Relaxed structures from a DFT study of interstitial As in PbZrO3 (Pbam)

They can include metastable forms and reference structures, such as a clean host or a free molecule. Learned potentials proposed many of the starting structures, and made any amorphous part.

A periodic cell (AsO96Pb32Zr32, charge +4, atomic moments summing to 0.9 μB), relaxed in r2SCAN:
161
Lattice="0 11.8259 -8.2202 0 -11.8259 -8.2202 -11.8314 0 -8.2202" pbc="T T T"
O -8.901 -0.038 -22.473
O -10.538 -1.855 -20.542
O -10.182 4.058 -20.548
Pb -10.603 1.458 -20.377
O -8.931 0.008 -18.665
O -5.867 0.04 -18.747
O -11.82 5.897 -18.643
Zr -10.382 -7.381 -18.491
O -11.8 -5.91 -18.54
Zr -10.301 -1.507 -18.478
Zr -7.517 1.458 -18.489
Zr -10.389 4.451 -18.493
O -5.845 2.939 -18.361
O -9.077 -3.111 -18.257
O -6.137 -2.783 -18.308
O -11.61 2.788 -18.28
O -8.72 3.075 -18.264
O -11.665 -8.982 -18.215
Pb -4.492 1.372 -17.411
Pb -10.556 -10.329 -16.499
Pb -7.116 -1.443 -16.512
Pb -7.64 4.357 -16.481
Pb -7.669 -7.447 -16.421
O -10.007 -7.008 -16.425
O -7.694 -4.749 -16.426
Pb -10.116 -4.43 -16.425
O -4.688 -1.266 -16.446
O -10.661 -1.166 -16.429
O -1.155 1.09 -16.435
O -7.184 1.191 -16.437
Pb -10.602 1.516 -16.421
O -10.02 4.76 -16.433
O -7.682 7.04 -16.431
Pb -10.095 7.411 -16.426
O -10.694 10.699 -16.429
As -4.393 1.445 -14.768
O -11.718 -8.921 -14.669
O -8.71 -8.743 -14.643
O -9.121 -3.161 -14.572
O -6.185 -2.7 -14.563
O -11.604 2.795 -14.607
O -8.618 3.125 -14.594
O -9.071 8.717 -14.636
O -3.141 -3.129 -14.529
O -3.093 2.723 -14.512
O -5.639 2.766 -14.472
Zr -7.532 -10.387 -14.374
Zr -10.386 -7.366 -14.37
Zr -4.496 -7.338 -14.368
Zr -7.358 -4.438 -14.384
Zr -4.431 -1.632 -14.388
Zr -10.286 -1.495 -14.379
Zr -7.513 1.455 -14.37
Zr -1.308 1.482 -14.356
Zr -10.388 4.441 -14.376
Zr -7.36 7.381 -14.378
Zr -10.32 10.313 -14.379
O -3.122 0.159 -14.291
Zr -4.456 4.578 -14.335
O -11.704 -5.814 -14.244
O -5.845 -5.815 -14.232
O -8.828 -0.056 -14.25
O -11.819 5.881 -14.243
O -5.925 5.912 -14.221
O -5.658 0.254 -14.142
O -2.828 5.768 -14.076
O -8.798 -5.946 -13.982
O -2.926 -5.933 -14.032
O -0.068 -0.069 -14.006
O -11.812 -0.008 -14.007
O -8.865 5.909 -13.974
Pb -4.799 -10.288 -12.588
Pb -1.784 -7.407 -12.397
Pb -10.047 -4.436 -12.374
Pb -10.644 1.459 -12.396
Pb -7.084 10.271 -12.385
O -7.287 -10.062 -12.338
O -4.251 -7.676 -12.326
Pb -7.704 -7.415 -12.32
Pb -4.099 -4.445 -12.331
O -1.604 -4.148 -12.314
O -7.545 -4.019 -12.318
O -10.5 -1.856 -12.319
O -4.643 -1.82 -12.329
Pb -1.127 -1.531 -12.256
O -7.324 1.759 -12.308
O -1.292 1.835 -12.315
O -10.185 4.061 -12.316
O -4.27 4.169 -12.294
Pb -7.712 4.417 -12.336
Pb -10.033 7.355 -12.315
Pb -4.083 7.443 -12.285
O -7.565 7.79 -12.325
O -4.617 9.966 -12.331
Pb -7.102 -1.602 -12.175
Pb -1.764 4.439 -12.163
Pb -4.631 1.558 -11.775
O -11.8 0.005 -10.665
O -8.838 5.89 -10.661
O -8.819 -5.954 -10.647
O -0.014 -0.021 -10.641
O -2.905 5.87 -10.569
O -2.844 -6.032 -10.509
O -5.889 0.029 -10.52
O -5.837 -5.805 -10.436
O -3.005 0.032 -10.437
O -5.87 5.986 -10.37
Zr -4.513 -7.313 -10.292
Zr -7.367 -4.458 -10.259
Zr -1.399 -4.447 -10.279
Zr -10.317 -1.502 -10.26
Zr -4.38 -1.499 -10.26
O -8.881 -0.038 -10.333
Zr -7.507 1.442 -10.278
Zr -1.509 1.452 -10.256
Zr -4.499 4.509 -10.26
Zr -7.36 7.389 -10.261
Zr -1.388 7.369 -10.255
Zr -4.376 10.238 -10.29
O -3.178 -3.15 -10.076
O -6.182 -2.745 -10.103
O -5.696 2.804 -10.074
O -2.78 3.067 -10.087
O -3.189 8.618 -10.13
O -2.868 -8.864 -10.028
O -9.076 -3.112 -10.012
O -0.226 -2.787 -10.048
O -8.706 3.075 -9.967
O -0.22 9.029 -10.018
Pb -1.773 -7.305 -8.408
O -4.159 -7.091 -8.198
O -1.78 -4.768 -8.208
Pb -4.17 -4.371 -8.22
Pb -7.152 -1.509 -8.203
Pb -1.204 -1.517 -8.18
O -4.706 -1.242 -8.214
O -1.168 1.143 -8.21
O -7.107 1.185 -8.196
Pb -1.753 4.365 -8.201
O -4.127 4.78 -8.201
O -1.787 7.064 -8.209
Pb -4.163 7.343 -8.226
Pb -1.22 10.328 -8.209
Pb -4.76 1.469 -8.139
O -0.23 -2.787 -6.366
O -2.761 3.092 -6.362
O -0.183 8.978 -6.406
O -3.175 -3.162 -6.346
O -6.15 -2.787 -6.345
O -5.707 2.807 -6.302
Zr -4.369 -1.497 -6.166
Zr -1.526 1.456 -6.155
Zr -1.39 7.355 -6.159
Zr -1.395 -4.466 -6.149
O -2.959 -0.008 -6.004
O -5.891 0.017 -5.87
Pb -1.135 -1.498 -4.151
O -1.623 -4.139 -4.101
O -1.288 1.837 -4.11
O -2.929 -0.052 -2.141
Zr -1.426 1.45 -2.072

A periodic cell (AsO48Pb16Zr16, charge -3), relaxed in r2SCAN with forces of up to 0.18 eV/Å left:
81
Lattice="-5.9157 0 8.2202 5.9157 0 8.2202 0 11.8259 0" pbc="T T T"
O 0.007 2.996 1.645
O 0.497 8.309 2.002
Zr -1.487 1.343 2.073
Zr 1.359 4.466 2.068
Zr -1.465 7.511 2.061
Zr 1.311 10.334 2.052
O 0.548 0.507 2.236
O -0.17 5.773 2.344
Pb -1.72 4.477 3.955
Pb 1.592 7.418 3.986
O -1.335 1.674 4.106
O 1.636 4.087 4.096
O 1.538 10.04 4.099
O -1.657 7.715 4.152
Pb 1.266 1.443 4.291
Pb -1.537 10.223 4.747
O 0.051 0.023 5.909
O -2.946 5.881 5.898
O 2.943 5.895 5.865
O 2.912 0.061 6.011
O -0.016 5.875 5.975
O -2.976 0.04 6.131
Zr -1.526 1.501 6.203
Zr 1.402 4.429 6.197
Zr -1.457 7.304 6.207
Zr 1.472 10.325 6.174
O 0.118 2.867 6.311
O 3.141 3.115 6.327
O -0.004 8.843 6.407
O -2.825 3.056 6.481
O 2.886 8.799 6.455
O -2.965 8.869 6.563
Pb 4.489 10.442 7.584
Pb 1.697 7.381 8.116
O -1.16 1.195 8.245
O 4.615 1.183 8.2
Pb -1.84 4.362 8.207
O 1.691 4.715 8.243
O -4.194 4.777 8.234
O 4.217 7.122 8.249
O -4.696 10.568 8.221
Pb 1.326 1.383 8.319
Pb 4.277 4.305 8.319
O -1.62 7.008 8.258
Pb -4.208 7.52 8.281
O 1.395 10.669 8.258
Pb -4.681 1.52 8.386
Pb -1.507 10.254 8.457
O -2.929 8.899 9.87
O -2.907 2.977 9.975
O 0.192 2.775 10.146
O 3.201 3.147 10.095
O 2.39 8.344 10.117
O -0.202 9.073 10.212
O 2.457 0.566 10.341
Zr -1.542 1.461 10.268
Zr 1.443 4.406 10.286
Zr -1.428 7.363 10.299
As 4.427 10.333 10.274
Zr 1.637 10.362 10.296
O -2.768 11.619 10.334
O 0.072 5.963 10.496
O -3.042 5.992 10.562
O 2.984 5.862 10.705
O -0.029 11.774 10.702
Pb -1.442 10.365 12.045
Pb 1.689 7.344 12.143
Pb 1.245 1.43 12.188
O -1.454 1.833 12.305
O 1.612 4.077 12.345
O -1.701 7.715 12.324
O 1.706 10.076 12.345
Pb -1.835 4.447 12.485
O -0.01 11.802 14.015
O -0.097 5.798 14.171
Zr -1.48 1.513 14.346
Zr 1.418 4.434 14.367
Zr -1.431 7.341 14.358
Zr 1.476 10.354 14.387
O 0.019 8.799 14.494
O 0.092 2.892 14.666

A periodic cell (AsO96Pb32Zr32, charge -3), relaxed in r2SCAN:
161
Lattice="0 11.8259 -8.2202 0 -11.8259 -8.2202 -11.8314 0 -8.2202" pbc="T T T"
O -8.853 0.01 -22.408
O -11.796 0 -22.216
O -10.42 -1.85 -20.579
O -10.15 4.12 -20.56
Pb -10.622 1.446 -20.523
O -11.819 -0.012 -18.939
O -5.959 -0.041 -18.89
O -8.891 0.054 -18.72
O -11.818 5.902 -18.67
Zr -10.419 -7.371 -18.5
Zr -10.232 -1.483 -18.532
Zr -7.416 1.456 -18.509
Zr -10.395 4.445 -18.493
Zr -4.482 -1.459 -18.427
O -8.912 -3.015 -18.255
O -5.945 -2.944 -18.259
O -11.66 2.853 -18.328
O -8.649 3.121 -18.295
O -11.636 -9.003 -18.235
O -5.734 2.855 -18.199
Pb -10.607 -10.318 -16.473
Pb -7.649 -7.415 -16.465
O -10.584 -1.214 -16.489
O -7.093 1.145 -16.45
Pb -7.668 4.394 -16.498
Pb -10.058 7.448 -16.497
O -10.06 -7.09 -16.444
O -7.585 -4.834 -16.449
Pb -10.093 -4.337 -16.375
O -4.673 -1.078 -16.415
O -1.157 1.137 -16.437
Pb -4.702 1.529 -16.441
O -10.055 4.779 -16.446
O -7.62 7.046 -16.438
Pb -10.562 1.5 -16.258
Pb -7.39 -1.52 -16.241
O -8.839 -2.917 -14.83
O -11.806 3.031 -14.762
O -3.109 -3.077 -14.68
O -8.815 2.961 -14.686
O -2.778 3.073 -14.665
O -11.611 -9.034 -14.642
O -8.644 -8.679 -14.595
O -6.066 -2.792 -14.61
O -0.186 -2.795 -14.597
O -5.782 2.876 -14.641
O -9.042 8.724 -14.647
O -11.315 -3.517 -14.454
Zr -7.433 -10.331 -14.383
Zr -10.431 -7.37 -14.391
Zr -4.487 -7.369 -14.403
Zr -7.335 -4.431 -14.387
Zr -10.462 -1.5 -14.404
Zr -4.363 -1.451 -14.388
Zr -7.435 1.468 -14.386
Zr -1.514 1.488 -14.392
Zr -10.397 4.447 -14.381
Zr -4.471 4.43 -14.366
Zr -7.322 7.378 -14.395
Zr -10.256 10.364 -14.395
O -8.641 -0.208 -14.337
O -5.925 -5.921 -14.205
O -2.856 -0.049 -14.209
O -11.258 0.516 -14.232
O -11.785 5.964 -14.192
O -5.809 5.995 -14.219
O -8.981 -5.771 -14.096
O -2.96 -5.894 -14.002
O -5.832 0.046 -13.994
O -8.823 5.882 -14.019
O -2.886 5.858 -13.984
Pb -4.665 -10.354 -12.458
Pb -10.244 -4.413 -12.497
Pb -7.236 -1.418 -12.486
Pb -4.213 7.367 -12.499
Pb -1.795 -7.456 -12.435
Pb -1.161 -1.435 -12.437
O -1.318 1.857 -12.365
Pb -1.706 4.579 -12.402
Pb -7.102 10.396 -12.426
O -7.29 -9.944 -12.328
O -4.25 -7.738 -12.326
Pb -7.731 -7.426 -12.299
Pb -4.11 -4.464 -12.33
O -1.657 -4.074 -12.338
O -7.543 -4.029 -12.348
O -4.509 -1.855 -12.344
O -10.308 -1.778 -12.342
O -7.327 1.781 -12.343
O -10.221 4.045 -12.338
O -4.283 4.095 -12.341
Pb -10.004 7.379 -12.341
O -7.533 7.717 -12.336
O -4.392 10.068 -12.328
Pb -10.552 1.452 -12.218
Pb -4.723 1.469 -12.24
Pb -7.669 4.452 -12.212
O -5.925 -0.016 -10.671
O -8.884 5.91 -10.67
O -8.827 -5.929 -10.555
O -2.972 -5.876 -10.638
O -2.96 5.919 -10.598
O -11.787 0.012 -10.547
O -3.013 0.082 -10.5
O -5.993 5.808 -10.467
O -3.006 -11.742 -10.358
O -0.042 -5.977 -10.447
O -5.912 -5.925 -10.445
O -8.846 0 -10.388
Zr -1.532 -10.328 -10.258
Zr -4.472 -7.38 -10.288
Zr -1.401 -4.462 -10.295
Zr -7.356 -4.443 -10.329
Zr -10.256 -1.479 -10.279
Zr -4.42 -1.471 -10.341
Zr -1.515 1.559 -10.337
Zr -4.47 4.44 -10.278
Zr -7.301 7.394 -10.264
O -0.013 -2.967 -10.155
Zr -7.401 1.472 -10.25
O -5.734 2.818 -10.189
Zr -1.44 7.305 -10.223
O -8.657 3.117 -10.07
O -2.737 -8.699 -10.031
O -3.062 -3.023 -10.039
O -6.027 -2.857 -9.971
O -2.804 3.067 -9.999
O -0.065 8.897 -9.952
O -8.959 -3.035 -9.93
O -3.051 8.82 -9.908
Pb -1.353 -1.345 -8.844
Pb -4.239 -4.43 -8.29
O -1.24 1.206 -8.259
Pb -1.736 -7.356 -8.181
O -4.119 -7.016 -8.215
O -1.722 -4.712 -8.202
Pb -7.074 -1.54 -8.203
O -10.606 -1.13 -8.203
O -4.643 -1.116 -8.203
O -7.076 1.19 -8.202
O -4.206 4.729 -8.207
O -1.735 7.018 -8.185
Pb -4.154 7.48 -8.235
Pb -1.201 10.279 -8.187
Pb -4.541 1.472 -8.109
Pb -1.67 4.285 -8.145
O -2.701 3.159 -6.352
O -3.5 -3.457 -6.309
O -6.12 -2.764 -6.35
O -5.674 2.779 -6.315
Zr -1.446 -4.305 -6.161
As -1.473 -1.474 -6.167
Zr -1.473 1.354 -6.173
Zr -1.409 7.376 -6.151
Zr -4.265 -1.442 -6.149
O -3.45 0.57 -6.105
O -0.146 -6.079 -5.93
O -5.98 -0.051 -5.75
O -1.598 -4.115 -4.071
O -1.287 1.743 -4.126
Pb -1.519 -1.594 -3.489

A periodic cell (AsO48Pb16Zr16, charge -3), relaxed in r2SCAN with forces of up to 0.11 eV/Å left:
81
Lattice="-5.9157 0 8.2202 5.9157 0 8.2202 0 11.8259 0" pbc="T T T"
O -0.111 8.926 1.697
Zr -1.421 1.44 2.101
Zr 1.402 4.481 2.083
Zr -1.44 7.37 2.064
O -0.001 2.95 2.242
O -0.02 5.929 2.317
O -0.018 11.806 2.389
Pb -1.597 4.265 4.022
O -1.873 1.735 4.104
Pb 1.512 1.662 4.066
O 1.849 4.17 4.097
O -1.709 7.741 4.107
O 1.398 9.97 4.102
Pb 1.792 7.299 4.253
Pb -1.279 10.479 4.306
O -0.006 2.972 5.421
O -0.007 0.046 5.844
O 2.916 5.945 5.887
O -2.87 11.712 5.923
O 0.048 5.968 6.001
O -2.976 5.934 6.051
Zr -1.437 7.398 6.144
Zr 1.518 10.321 6.14
Zr -4.376 10.39 6.114
O 2.938 11.797 6.102
Zr -1.388 1.554 6.234
Zr 1.386 4.377 6.221
O -0.251 9.088 6.187
O 2.765 8.717 6.334
O -3.003 2.915 6.481
O 3.017 3.011 6.465
O -3.109 8.789 6.505
O -1.925 0.846 8.218
Pb 2.008 1.126 8.219
O 4.633 1.333 8.219
Pb -4.158 1.583 8.214
As 0.014 2.955 8.219
Pb 4.173 4.334 8.22
O -4.604 4.517 8.217
Pb -1.996 4.739 8.217
O 1.975 5.034 8.219
O 4.203 7.103 8.218
O -1.468 7.288 8.219
Pb 1.748 7.346 8.214
Pb -4.271 7.617 8.218
Pb -1.347 10.274 8.22
Pb 4.817 10.297 8.215
O 1.178 10.523 8.218
O -4.662 10.697 8.219
O -3.113 8.785 9.936
O -3.008 2.907 9.958
O 3.01 3.003 9.968
O 2.757 8.709 10.101
Zr -1.388 1.552 10.203
Zr 1.387 4.374 10.216
Zr -1.435 7.397 10.293
O -0.255 9.092 10.25
Zr 1.518 10.321 10.298
Zr -4.377 10.389 10.321
O 2.946 11.791 10.334
O -2.968 5.93 10.386
O 0.057 5.975 10.439
O -2.861 11.699 10.514
O -0.001 0.049 10.588
O 2.926 5.934 10.554
O -0.009 2.975 11.014
Pb -1.286 10.479 12.127
Pb 1.791 7.3 12.178
O -1.868 1.73 12.333
O 1.852 4.164 12.339
O -1.708 7.743 12.33
O 1.403 9.97 12.335
Pb 1.511 1.659 12.371
Pb -1.599 4.257 12.417
O -0.029 5.921 14.117
O -0.026 11.797 14.056
O 0.006 2.94 14.194
Zr -1.421 1.438 14.337
Zr 1.401 4.481 14.351
Zr -1.44 7.371 14.371
O -0.104 8.92 14.743

A periodic cell (AsO48Pb16Zr16, charge -1), relaxed in r2SCAN with forces of up to 0.12 eV/Å left:
81
Lattice="-5.9157 0 8.2202 5.9157 0 8.2202 0 11.8259 0" pbc="T T T"
O 0.184 2.71 1.794
O -0.072 8.815 1.805
Zr -1.466 7.356 2.098
O -0.338 5.653 2.285
O -0.087 11.719 2.293
Pb 1.258 1.634 3.905
O 1.134 4.123 4.049
Pb 1.776 7.362 4.037
O -1.181 1.807 4.144
O -1.714 7.68 4.106
O 1.347 9.961 4.097
Pb -1.332 4.385 4.182
Pb -1.117 10.426 4.17
O 2.828 5.997 5.788
O 0.022 11.789 5.765
O 3.005 11.775 5.883
O 3.046 3.033 6.047
O -0.106 5.842 5.985
O -3.094 5.945 5.973
Zr 4.335 1.473 6.133
O -2.916 2.974 6.054
Zr 1.568 4.443 6.089
Zr -1.426 7.425 6.148
O -2.9 11.802 6.082
Zr -1.424 1.45 6.249
Zr -4.332 10.352 6.152
Zr 1.566 10.371 6.155
Zr -4.475 4.471 6.303
O -3.109 8.726 6.287
O -0.126 8.97 6.314
O 0.113 2.895 6.506
O 2.863 8.792 6.505
O -0.849 0.809 8.207
Pb -4.951 1.236 8.234
O 4.339 1.303 8.218
Pb 1.346 1.6 8.205
As -2.894 3.002 8.21
O 1.722 4.636 8.211
Pb -0.854 4.812 8.204
O -5.06 5.089 8.22
O 4.186 6.955 8.213
O -1.685 7.197 8.218
O -4.598 10.333 8.217
O 1.268 10.616 8.214
Pb 4.472 4.526 8.304
Pb 1.787 7.507 8.28
Pb -4.171 7.575 8.252
Pb 4.714 10.134 8.253
Pb -1.129 10.297 8.271
O 0.171 2.838 9.922
O 2.943 8.872 9.877
Zr -4.471 4.455 10.144
O -3.037 8.802 10.126
O -0.004 8.833 10.068
Zr -1.433 1.453 10.191
O -2.997 0.066 10.328
Zr 4.327 1.466 10.312
O 3.157 3.156 10.35
Zr 1.559 4.438 10.347
Zr -1.426 7.421 10.299
Zr -4.341 10.362 10.296
Zr 1.551 10.377 10.309
O -2.847 3.059 10.391
O 2.892 0.055 10.526
O -0.192 5.757 10.462
O -3.174 6.01 10.457
O 2.712 6.103 10.554
O -0.096 11.663 10.598
O -1.167 1.765 12.273
Pb -1.321 4.405 12.278
O -1.72 7.703 12.325
O 1.358 9.951 12.337
O 1.173 4.113 12.37
Pb -1.147 10.443 12.384
Pb 1.738 7.353 12.482
Pb 1.268 1.65 12.582
O -0.193 5.775 14.072
O -0.019 11.753 14.116
Zr -1.456 7.354 14.358
O 0.15 2.747 14.614
O -0.126 8.877 14.602

A periodic cell (AsO48Pb16Zr16, charge +1), relaxed in r2SCAN:
81
Lattice="-5.9157 0 8.2202 5.9157 0 8.2202 0 11.8259 0" pbc="T T T"
O -0.141 8.926 1.704
O 0.197 2.764 1.987
Zr -1.429 1.475 2.109
Zr 1.369 4.436 2.073
Zr -1.432 7.348 2.071
Zr 1.463 10.367 2.05
O 0.008 5.929 2.284
O -0.128 11.728 2.45
Pb 1.792 7.407 3.988
O -1.655 1.837 4.103
O 1.729 4.091 4.114
O -1.628 7.752 4.112
O 1.254 9.964 4.098
Pb -1.215 10.359 4.153
Pb 1.345 1.493 4.333
Pb -1.719 4.368 4.37
O 2.927 5.956 5.824
O -0.1 11.823 5.782
O 2.834 0.076 5.949
O -3 5.964 5.906
O -3.08 0.063 6.067
Zr -1.609 1.43 6.087
O 0.136 2.817 6.087
Zr 1.522 4.508 6.131
O -0.053 5.858 6.063
Zr -1.406 7.384 6.144
Zr 1.505 10.31 6.122
O -3.176 8.762 6.327
O -0.196 9.031 6.346
O -2.722 3.199 6.377
O 2.816 8.79 6.399
O 3.089 3.016 6.499
Pb 2.152 1.072 8.212
O 4.841 1.222 8.218
O -1.204 1.449 8.221
Pb -4.645 1.554 8.217
As 0.087 2.801 8.236
Pb 4.194 4.332 8.214
O -4.464 4.573 8.218
Pb -1.943 4.676 8.219
O 1.823 4.838 8.219
O 4.146 7.041 8.219
Pb 1.795 7.427 8.221
Pb -4.196 7.543 8.225
O -1.685 7.461 8.218
Pb -1.21 10.136 8.22
Pb 4.685 10.2 8.221
O 1.181 10.612 8.216
O -4.75 10.731 8.219
O 3.096 3.026 9.933
O 2.824 8.8 10.03
O -2.719 3.199 10.06
O -3.172 8.765 10.111
O -0.192 9.028 10.089
O 0.15 2.809 10.307
Zr 1.533 4.519 10.314
Zr -1.404 7.382 10.294
Zr 1.506 10.312 10.312
O -3.08 0.057 10.374
Zr -1.617 1.425 10.354
O -0.053 5.855 10.371
O 2.831 0.081 10.475
O -3 5.967 10.526
O 2.922 5.97 10.615
O -0.102 11.821 10.653
Pb 1.353 1.482 12.108
Pb -1.731 4.377 12.082
O -1.631 1.849 12.331
O 1.719 4.082 12.321
O -1.629 7.746 12.325
O 1.262 9.971 12.338
Pb -1.21 10.351 12.286
Pb 1.79 7.412 12.461
O -0.121 11.732 13.982
O 0.013 5.934 14.153
Zr -1.426 1.472 14.326
Zr 1.369 4.435 14.363
Zr -1.433 7.346 14.37
Zr 1.466 10.369 14.39
O 0.196 2.765 14.457
O -0.149 8.932 14.725

A periodic cell (AsO48Pb16Zr16, charge +1), relaxed in r2SCAN with forces of up to 0.17 eV/Å left:
81
Lattice="-5.9157 0 8.2202 5.9157 0 8.2202 0 11.8259 0" pbc="T T T"
O 0.084 2.948 1.843
O -0.266 9.076 1.768
Zr 1.422 4.494 2.019
Zr -1.431 7.397 2.034
Zr 1.386 10.264 2.005
O 0.094 6.04 2.171
O 0.054 0.125 2.343
O -1.841 1.691 4.091
Pb 0.839 1.813 4.113
O 1.69 4.219 4.105
Pb -1.793 4.487 4.14
Pb 1.819 7.426 4.082
O -1.619 7.844 4.089
O 1.21 9.949 4.081
Pb -1.265 10.372 4.134
O -2.92 5.933 5.72
O -0.011 0.085 5.806
O 3.048 5.846 5.844
O 0.048 6.001 6.011
Zr -1.421 7.416 6.147
O -3.025 0.082 6.183
Zr -1.568 1.495 6.193
Zr 1.422 4.508 6.19
Zr 1.457 10.349 6.154
Zr -4.359 10.374 6.18
O 2.781 8.774 6.322
O 2.908 0.087 6.356
O 0.121 2.92 6.412
O -3.132 8.749 6.416
O -0.23 9.082 6.365
O 3.082 3.027 6.499
O -2.781 3.135 6.454
Pb 1.441 1.451 7.966
Pb 4.611 10.371 8.095
O -1.197 1.126 8.202
O 4.814 1.188 8.217
Pb -1.76 4.402 8.236
Pb 4.159 4.396 8.195
O -4.152 4.832 8.184
O 1.781 4.879 8.229
O -1.776 7.074 8.195
O 4.128 7.07 8.21
Pb -4.193 7.421 8.173
Pb 1.719 7.463 8.211
O -4.739 10.715 8.222
O 1.125 10.668 8.181
Pb -1.252 10.325 8.272
Pb -4.56 1.419 8.5
O 3.077 3.072 9.886
O -2.843 3.009 9.952
O 2.74 8.706 10.004
O -0.158 8.988 10.021
O -3.187 8.706 10.096
O 2.981 11.817 10.122
Zr -1.34 1.549 10.156
Zr 4.339 1.488 10.245
O 0.115 2.929 10.193
Zr -1.401 7.356 10.234
Zr 1.556 10.387 10.232
O -2.967 0.014 10.285
Zr 1.46 4.467 10.277
O 0.095 5.987 10.427
O -2.851 5.825 10.566
O 0.011 11.821 10.625
O 3.031 5.901 10.698
As -2.957 0.108 12.23
O -1.759 1.544 12.308
O 1.772 4.043 12.313
Pb -1.83 4.524 12.314
Pb 1.829 7.439 12.297
O -1.66 7.602 12.315
Pb -0.914 10.079 12.322
O 1.723 10.174 12.312
Pb 1.415 1.444 12.405
O -0.039 11.78 14.011
O 0.065 5.955 14.214
O 0.159 2.853 14.362
Zr 1.442 4.454 14.356
Zr -1.404 7.359 14.395
Zr -1.395 1.517 14.472
O -0.123 8.97 14.615

A periodic cell (AsO48Pb16Zr16, charge +1), relaxed in r2SCAN with forces of up to 0.24 eV/Å left:
81
Lattice="-5.9157 0 8.2202 5.9157 0 8.2202 0 11.8259 0" pbc="T T T"
O 0.131 2.882 1.827
O -0.191 9.017 1.79
Zr 1.426 4.476 2.016
Zr 1.433 10.304 2.019
Zr -1.422 7.399 2.06
O 0.02 5.95 2.187
O -0.042 0.029 2.421
As 2.961 0.086 4.123
O -1.858 1.618 4.108
Pb 0.834 1.803 4.109
O 1.679 4.176 4.108
Pb -1.828 4.487 4.101
Pb 1.83 7.372 4.115
O -1.622 7.798 4.11
O 1.33 10.011 4.111
Pb -1.235 10.465 4.105
O -2.94 5.923 5.726
O -0.042 0.024 5.798
O 2.993 5.885 5.807
O 0.029 5.957 6.036
O 2.937 0.038 6.206
Zr -1.566 1.486 6.196
Zr 1.427 4.473 6.199
Zr -1.424 7.395 6.159
Zr 1.425 10.295 6.203
Zr -4.362 10.366 6.194
O -3.013 0.06 6.29
O 0.129 2.885 6.398
O -3.131 8.739 6.441
O 2.777 8.749 6.391
O -0.191 9.012 6.432
O -2.777 3.117 6.474
O 3.13 3.063 6.455
Pb 1.339 1.452 8.101
Pb 4.64 10.339 8.138
O -1.121 1.122 8.212
O 4.786 1.122 8.223
Pb -1.735 4.417 8.214
Pb 4.182 4.414 8.222
O -4.135 4.828 8.199
O 1.785 4.824 8.237
O -1.787 7.033 8.212
O 4.134 7.034 8.226
Pb -4.183 7.433 8.207
Pb 1.734 7.426 8.235
O -4.787 10.723 8.232
O 1.138 10.728 8.204
Pb -1.282 10.343 8.303
Pb -4.558 1.439 8.356
O -2.786 3.065 9.979
O 3.142 3.123 9.968
O 2.79 8.743 9.995
O -3.132 8.761 10.044
O -0.124 8.957 10.024
O 0.184 2.83 10.126
O -2.996 0.057 10.185
O 2.901 0.062 10.156
Zr -1.401 1.531 10.179
Zr 4.348 1.485 10.239
Zr -1.411 7.357 10.248
Zr 1.555 10.365 10.244
Zr 1.441 4.444 10.294
O 0.017 5.909 10.426
O -2.927 5.889 10.631
O -0.017 11.793 10.645
O 2.972 5.927 10.708
Pb 1.394 1.349 12.332
O -1.723 1.566 12.33
O 1.706 4.033 12.327
Pb -1.839 4.518 12.327
Pb 1.853 7.398 12.331
O -1.663 7.636 12.329
Pb -0.891 10.076 12.326
O 1.763 10.235 12.33
O -0.012 11.795 14.007
O 0.023 5.913 14.226
Zr 1.445 4.443 14.363
Zr -1.407 7.356 14.408
Zr -1.39 1.537 14.482
O 0.183 2.834 14.514
O -0.126 8.959 14.63

A periodic cell (AsO48Pb16Zr16, charge +3), relaxed in r2SCAN with forces of up to 0.19 eV/Å left:
81
Lattice="-5.9157 0 8.2202 5.9157 0 8.2202 0 11.8259 0" pbc="T T T"
O 0.208 2.876 1.948
O -0.229 9.101 1.875
Zr 1.496 4.648 2.124
Zr -1.413 7.42 2.061
O 0.069 6.014 2.224
O 0.059 0.09 2.3
O -1.448 1.796 4.13
O 1.667 4.156 4.136
Pb -1.758 4.437 4.075
O -1.592 7.779 4.122
O 1.329 10.014 4.112
Pb -1.1 10.32 4.086
Pb 1.86 7.48 4.167
Pb 1.396 1.541 4.755
O 0.016 0.005 5.824
O -2.862 5.847 5.842
O 3.017 5.914 5.842
O 2.864 0.102 6.025
Zr -1.505 1.468 6.147
O 0.03 5.935 6.094
Zr -4.37 10.242 6.129
O -2.987 0.026 6.181
Zr 4.403 1.467 6.199
Zr 1.456 4.534 6.179
Zr -1.399 7.396 6.157
Zr 1.541 10.301 6.202
O 0.255 2.791 6.34
O 3.148 3.097 6.305
O -3.091 8.716 6.415
O 2.806 8.732 6.359
O -0.153 9.024 6.382
O -2.839 2.998 6.524
Pb -4.521 1.313 7.507
O -1.11 1.145 8.232
O 4.662 1.273 8.236
Pb 4.194 4.351 8.229
Pb -1.768 4.456 8.177
O 1.833 4.779 8.238
O -1.753 7.038 8.237
O 4.166 7.07 8.236
Pb -4.153 7.442 8.205
Pb 1.769 7.393 8.223
Pb -1.238 10.351 8.205
Pb 4.778 10.374 8.241
O -4.674 10.601 8.227
O 1.197 10.677 8.228
Pb 1.266 1.474 8.318
O -4.104 4.828 8.255
O -2.96 2.904 10.075
O 0.181 2.861 10.113
O 3.149 3.111 10.066
O -3.174 8.641 10.106
O 2.729 8.664 10.091
O -0.265 9.113 10.13
As -4.441 1.61 10.222
Zr -1.391 1.42 10.295
Zr 4.306 1.443 10.304
Zr 1.462 4.473 10.294
Zr -1.373 7.369 10.274
Zr -4.334 10.281 10.266
Zr 1.554 10.327 10.264
O 0.166 6.046 10.421
O -2.79 11.685 10.375
O 2.976 11.784 10.398
O 0.114 0.056 10.613
O -2.801 5.834 10.64
O 3.05 5.888 10.673
Pb -1.151 10.25 12.215
Pb 1.2 1.559 12.27
O -1.307 1.775 12.34
O 1.69 4.101 12.346
Pb 1.816 7.35 12.255
O -1.605 7.777 12.341
O 1.319 10.003 12.331
Pb -1.738 4.42 12.49
O 0.109 0.089 14.218
O 0.033 5.927 14.228
Zr 1.462 4.504 14.394
Zr -1.382 7.396 14.414
O 0.176 2.877 14.529
O -0.151 9.02 14.632
